{"formula": "rock-salt RbBr", "sg": "Fm-3m", "xc": "PBEsol", "calculated direct gap Eg,dir [eV]": 4.224, "measured": "band gap 7.2 eV (NaCl structure)"}
{"formula": "Ba4HfO6", "sg": "R-3c", "case": "+1% biaxial strain in the (0001) plane, other dimensions held", "xc": "PW91", "calculated direct gap Eg,dir [eV]": 3.022}
{"formula": "CaCdAsI", "sg": "Pmm2", "xc": "HSE06@PBE", "calculated direct gap Eg,dir [eV]": 2.050}
{"formula": "cubic perovskite caesium cadmium fluoride", "sg": "Pm-3m", "case": "+3.6% uniaxial deformation along [001]", "xc": "PBE+D3", "calculated direct gap Eg,dir [eV]": 3.979}
{"formula": "ordered Hf0.5Ti0.5O2", "sg": "I-4m2", "case": "-1% (001) biaxial strain", "xc": "WC", "calculated direct gap Eg,dir [eV]": 2.571}
{"formula": "hexagonal gallium monophosphide", "xc": "GW (G₀W₀@PBE)", "calculated direct gap Eg,dir [eV]": 2.024, "measured": "GaP (P63mc): band gap 2.19 eV (nanostructure, film, 10 K, photoluminescence excitation)"}
{"formula": "tetragonal barium dioxide", "sg": "I4/mmm", "case": "+1% (110) biaxial strain", "xc": "PBEsol", "calculated direct gap Eg,dir [eV]": 2.144}
{"formula": "Cs2O6BrCl", "sg": "Cm", "xc": "PBE0@PBE", "calculated direct gap Eg,dir [eV]": 6.380}
{"formula": "LaYTaNbO8", "sg": "P2", "case": "+1.5% biaxial strain in the (001) plane, other dimensions held", "xc": "HSE06@PBE", "calculated direct gap Eg,dir [eV]": 5.692}
{"formula": "Ga2AlN3", "sg": "P3m1", "case": "-1% biaxial strain in the (0001) plane", "xc": "PBEsol", "calculated direct gap Eg,dir [eV]": 2.372, "measured": "Ga2AlN3 (alloy, P63mc): band gap 4.09 eV (film, photoluminescence peak)"}
{"formula": "hafnium(IV) chloride", "sg": "P2/c", "case": "+1% uniaxial deformation along [001]", "xc": "LDA", "calculated direct gap Eg,dir [eV]": 3.735}
{"formula": "Cu2H2OS", "sg": "Pm", "case": "+1.6% biaxial strain parallel to (001), zero out-of-plane strain", "xc": "HSEsol", "calculated direct gap Eg,dir [eV]": 1.337}
{"formula": "CsPbBr2I", "sg": "Amm2", "xc": "PBE", "calculated direct gap Eg,dir [eV]": 1.625}
{"formula": "ordered Hf0.25Zr0.75O2", "sg": "P-4m2", "xc": "revPBE", "calculated direct gap Eg,dir [eV]": 4.034}
{"formula": "SrSnN2", "sg": "P4/nmm", "xc": "PBE", "calculated direct gap Eg,dir [eV]": 0.814}
{"formula": "ScSbO4", "sg": "I-4", "xc": "PBE0", "calculated direct gap Eg,dir [eV]": 6.117}
{"formula": "ordered Ge0.5Si0.5C", "sg": "P63mc", "xc": "HSE06@PBE", "calculated direct gap Eg,dir [eV]": 4.656}
{"formula": "hexagonal gallium mononitride", "xc": "rSCAN", "calculated direct gap Eg,dir [eV]": 2.266, "measured": "band gap 3.42 eV (direct)"}
{"formula": "tetragonal BaTiO3", "sg": "P4mm", "case": "+0.8% biaxial strain in the (100) plane", "xc": "PBE", "calculated direct gap Eg,dir [eV]": 2.295, "measured": "unstrained BaTiO3 (P4mm): smallest direct gap 3.05 eV (298 K, optical absorption)"}
{"formula": "lead(II) zirconate", "sg": "P4mm", "xc": "PBEsol", "calculated direct gap Eg,dir [eV]": 2.619}
{"formula": "B2NP", "sg": "R3m", "xc": "PBEsol", "remark": "doubtful: the gap is so narrow that the bands may be crossed or inverted", "calculated direct gap Eg,dir [eV]": 1.348}
{"formula": "proustite (silver orthothioarsenite)", "case": "-3% uniaxial deformation along [0001]", "xc": "HSE06@PBE", "calculated direct gap Eg,dir [eV]": 2.324, "measured": "unstrained Ag3AsS3 (R3c): smallest direct gap 2.17 eV (optical absorption)"}
{"formula": "magnesium metaniobate", "sg": "Cmmm", "xc": "PBE", "calculated direct gap Eg,dir [eV]": 2.294, "measured": "MgNb2O6 (Pbcn): optical gap 4.2 eV (single crystal, 15 K, optical absorption edge)"}
{"formula": "cubic perovskite caesium calcium chloride", "sg": "Pm-3m", "case": "-3% (110) biaxial strain", "xc": "GW (G₀W₀@PBE)", "calculated direct gap Eg,dir [eV]": 8.307}